Computed values

Ra11Bi10 (space group Immm) / r2SCAN+rVV10 / formation energy -1.0 eV per atom
TlSbSeS (space group P-1, #2) / r2SCAN+rVV10 / density 6.43 g/cm³ / energy above competing phases 15 meV/atom / cohesive energy 3.12 eV/atom
MoNi8 (space group I4/mmm, #139) / r2SCAN / largest atomic moment 0.35 μB / magnetisation 0.21 T / size of the spin polarisation at Fermi level 53 % / lead of parallel spins over the best other order 10 meV per magnetic atom
AgAlSnTe4 (space group I-4) / HSE06 / theoretical least direct gap 1.61 eV / theoretical band gap with spin-orbit coupling 0.95 eV
ScAl7Ti8N16 (space group P-1, #2) / r2SCAN / density 4.79 g/cm³ / energy above competing phases 207 meV/atom / cohesive energy 6.09 eV/atom / states at Fermi level 0.32 per eV per atom
Pb2SeBr2 (space group P-3m1) / r2SCAN+rVV10 / density 6.66 g/cm³ / energy above competing phases 33 meV/atom / cohesive energy 3.24 eV/atom
BaGa2As2(10-1) slab (space group P21/c, #14) / r2SCAN / surface energy 0.5 J/m²
Li4Mn3Fe3Nb2O16 (space group P1, #1) / r2SCAN / formation energy -2.2 eV per atom
TiFe6Ga6 (space group Immm, #71) / r2SCAN / shear modulus 76 GPa / Young's modulus 190 GPa
lanthanum iodide (space group Cmcm, #63) / r2SCAN+rVV10 / density 5.52 g/cm³ / energy above competing phases -187 meV/atom / cohesive energy 3.92 eV/atom; vs measured: density 5.63 g/cm³, cohesive energy 3.67 eV per atom (heats of formation)
MnFeSiO4 (space group Pnma) / r2SCAN+U, with HSE06's ε∞ / highest vibration at Γ, with the longitudinal shift 1017 cm⁻¹
Cu2MgSnTe4 (space group I-42m), interstitial Cu / the study of a defect (r2SCAN+rVV10, against HSE06's band edges) / defect's formation energy in mid-gap, under the growth that favours it 0.98 eV / interstitial's formation energy in mid-gap, from its element 0.98 eV
Hg2CdS3 (space group Cc, #9) / r2SCAN+rVV10 / shear modulus 14 GPa / Young's modulus 39 GPa
HfTi4N4 (space group C2/m, #12) / r2SCAN / formation energy -1.8 eV per atom
CoAl4 (space group Cmmm, #65), Cl_{i} / r2SCAN / volume that one added Cl atom takes up 26.1 Å³ / change of the cell's net moment with one Cl atom added 0.00 μB
delafossite copper scandium oxide (space group R-3m, #166) / HSEsol / volume 12 Å³ per atom; vs measured: volume 12.75 Å³/atom (diffraction)
CrFe4 (space group Fmmm), (115) surface / r2SCAN / surface energy 2.6 J/m²
Fe4Co5(110) slab (space group I4/mmm, #139) / RPBE (remark: on (110), O next to Fe, H to Co and Fe) / barrier to splitting gaseous H2O in RPBE 0.58 eV / barrier to splitting adsorbed H2O in RPBE 0.77 eV / transition-state energy for splitting H2O in RPBE 0.58 eV
Rb2Se2S (space group Cmc21, #36) / r2SCAN+rVV10 / volume 32 Å³ per atom
Ta2VO6(100) slab (space group P42/mnm, #136) / r2SCAN / surface energy 1.4 J/m²
Ba2CrMoO6 (space group I4/mmm) / r2SCAN+U / largest atomic moment 2.38 μB / magnetisation 0.00 T / lead of parallel spins over the best other order -73 meV per magnetic atom
NbGeSb (space group P4/nmm, #129) / r2SCAN+rVV10 / magnetic moment 0.0 μB per atom
cubic scandium fluoride / r2SCAN+rVV10 / magnetic moment 0.0 μB per atom
CaBi2Se4 (space group P2/m, #10) / HSE06 / volume 30 Å³ per atom
La8GaAl7O24(110) slab (space group Pm-3m, #221) / r2SCAN (remark: may be polar) / surface energy 4.1 J/m²
Pd8Te(100) slab (space group I4/mmm, #139) / r2SCAN / surface energy 1.4 J/m²
ErNiIr (space group Imma, #74) / r2SCAN (remark: 4f moments left out) / magnetic moment 0.0 μB per atom
MgVSi2O6 (space group C2/c, #15) / r2SCAN / volume 10 Å³ per atom
Ca4Sb2Te(100) slab (space group Fd-3m, #227) / r2SCAN+rVV10 / surface energy 0.6 J/m²
NiAs-type IrSb(21-30) slab / PBEsol / surface energy 1.2 J/m²
InSiTe3 (space group P-31m, #162), S_{i} / r2SCAN+rVV10, against HSE06's band edges / defect's donor level, below the conduction-band bottom 0.49 eV / defect's deepest level, from the nearer band edge 0.47 eV
YNiAg(011) slab (space group Cmcm, #63), spin-unpolarized / r2SCAN / work function 3.5 eV